According to r2SCANh, Al3InBAs5 (space group Cm, #8) has a calculated bandgap of 1.4 eV.
According to DD-r2SCANH, LaBaNO (space group R3m, #160) (under biaxial strain of -2.4% in the (0001) plane) has a calculated bandgap of 2.0 eV.
At the r2SCANh level, the aluminum nitride AlN (space group Fm-3m, #225) (ε_[001] = +1.5%, uniaxial) shows a calculated bandgap of 6.1 eV. Measurements on unstrained AlN (wurtzite, P63mc) find a band gap of 6.2 eV (300 K, direct).
According to OFR2, Cr2Co3Cu (space group P4/mmm) has a calculated bandgap of 0.0 eV.
According to TASK, the potassium iron selenide KFeSe2 (space group C2/c, #15) ((001) plane strained biaxially by +1.5%, remaining dimensions unchanged) has a calculated bandgap of 1.5 eV.
At the hybrid DFT (HSE06) level, the magnesium lanthanum nitride MgLa3N (space group Pmmm, #47) (under biaxial strain of -3% in the (010) plane) shows a calculated bandgap of 0.0 eV.
At the hybrid DFT (HSE06) level, Ti3TaSi4C8 (space group R3m, #160) (at p = 8 GPa) shows a calculated bandgap of 0.0 eV.
At the HSEsol level, the Ti-Al compound Ti5Al11 (space group P4mm, #99) shows a calculated bandgap of 0.0 eV.
At the TASK level, the titanium tin tantalum sulfide TiSnTaS6 (space group R3, #146) (under biaxial strain of +0.8% in the (0001) plane) shows a calculated bandgap of 0.0 eV.
According to hybrid DFT (HSE06), SnMgAg2STe3 (space group Cc, #9) has a calculated bandgap of 0.9 eV.
According to DSH, the calcium manganese iodide Ca2MnI6 (space group P-31m, #162) (at p = 1 GPa) has a calculated bandgap of 4.9 eV.
According to DFT (LDA), In5PSb4 (space group Cmmm, #65) (at p = 2 GPa) has a calculated bandgap of 0.0 eV.
According to vdW-DF2, the Pd-Ru-Sn compound PdRu6Sn4 (space group P3m1, #156) (at p = 3 GPa) has a calculated bandgap of 0.0 eV.
According to r2SCANh, RbLiPbF6 (space group P312) (on the lattice of RbLiGeF6) has a calculated bandgap of 5.6 eV.
At the HSE12 level, the Nb-Cu-Al compound NbCu3Al (space group Cmcm, #63) shows a calculated bandgap of 0.0 eV.
At the optB88-vdW level, the Ta-W compound Ta6W (space group R-3, #148) shows a calculated bandgap of 0.0 eV.
According to SCAN, the Ti-Nb-Mn compound Ti2NbMn3 (space group P4/mmm, #123) has a calculated bandgap of 0.0 eV.
At the HSE06+D3 level, C8H8O2Te2 (space group P-1, #2) (under biaxial strain of +1% in the (001) plane) shows a calculated bandgap of 1.2 eV.
At the DFT (LDA) level, the Ba-Sn-Bi compound Ba4Sn2Bi5 (space group P2/m, #10) shows a calculated bandgap of 0.0 eV.
At the LDA (VWN) level, the magnesium zinc telluride MgZn2Te3 (space group I-4m2, #119) shows a calculated bandgap of 1.3 eV.
According to HSE06+D3(BJ), C8H6N2S6 (space group P21/c, #14) (at p = 0.5 GPa) has a calculated bandgap of 1.1 eV.
According to DFT (r2SCAN), Ni6SiGe (space group R-3m, #166) has a calculated bandgap of 0.0 eV.
At the PBEsol+SOC level, the yttrium cobalt fluoride YCoF6 (space group R-3, #148) shows a calculated bandgap of 0.0 eV.
At the hybrid DFT (HSE06) level, Al2Ga3P2Sb3 (space group I-4m2, #119) (+1.5% shear deformation between [110] and [001]) shows a calculated bandgap of 0.9 eV.
At the LMBJ level, Ga2SeS (space group Cm) (-3% uniaxial strain along [100]) shows a calculated bandgap of 2.1 eV.
At the HISS level, the Ba-Ca-Zn compound BaCa2Zn11 (space group Immm, #71) shows a calculated bandgap of 0.0 eV.
According to WC, MgGeZnSe3 (space group P3m1, #156) has a calculated bandgap of 0.0 eV.
At the LAK level, Cr2Sc2CSi2 (space group C2/m, #12) shows a calculated bandgap of 0.0 eV.
According to MN12-SX, AsSe (space group C2/c, #15) (at p = 4.5 GPa) has a calculated bandgap of 1.5 eV. In experiments on AsSe (amorphous) at ambient pressure, the optical gap is 2.0 eV (approximate).
At the GLLB-SC level, C18H16N4O2 (space group P-1) (at 4 GPa) shows a calculated bandgap of 2.3 eV.
At the DFT (r2SCAN) level, the Pt-Sn compound PtSn4 (space group P3121, #152) shows a calculated bandgap of 0.0 eV. In the lab, PtSn4 (orthorhombic PtSn4 type, Ccce) shows a band gap of 0 eV (metallic, no gap).
According to DFT (LDA), Sb4SeS2 (space group R-3m) has a calculated bandgap of 0.0 eV.